Simulation summary

Ti₂Te₃ in R3̄c, No. 167 by r²SCAN+rVV10 → atomic volume 25.8 Å³/atom
RhCo₂Sb₃ in P6₃/mmc, No. 194 by r²SCAN+rVV10 → atomic volume 17.2 Å³/atom
RuMnMg₂N₄ in P2/m, No. 10 by r2SCAN → atomic volume 9.5 Å³/atom
BiCu₂O₆P in Pnma, No. 62 by r²SCAN+rVV10 → atomic volume 11.8 Å³/atom [observed: volume 11.86 Å³/atom (diffraction)]
Rh₂ZnO₅ in P6₃/mmc, No. 194 by r2SCAN → atomic volume 11.9 Å³/atom
AlZn₃Sb₃ in P6̄m2, No. 187 by r²SCAN+rVV10 → atomic volume 24.7 Å³/atom
Fe₆Mn₂Zr in I4₁/amd, No. 141 by r2SCAN → atomic volume 13.6 Å³/atom
FeSrSi in P6̄m2, No. 187 by r2SCAN → atomic volume 23.7 Å³/atom
tricobalt tetrasulfide in Fd3̄m, No. 227 by r2SCAN → atomic volume 15.1 Å³/atom [observed: volume 14.91 Å³/atom (diffraction)]
ordered In₀.₈Al₀.₂P in I4̄, No. 82 by r2SCAN → atomic volume 24.6 Å³/atom
BaC in C2/m, No. 12, no spin by r2SCAN → atomic volume 34.7 Å³/atom
Cu₅NiCo₂ in R3̄m, No. 166 by r2SCAN → atomic volume 11.2 Å³/atom
CoCePN in P4/nmm, No. 129 by r²SCAN+rVV10 → atomic volume 15.1 Å³/atom
NaCaFe2Te4 in P2/m by r2SCAN → atomic volume 26.9 Å³/atom
InAsSe₃ in Pnma, No. 62 by r²SCAN+rVV10 → atomic volume 26.8 Å³/atom
spinel tin nitride by r2SCAN → atomic volume 13.2 Å³/atom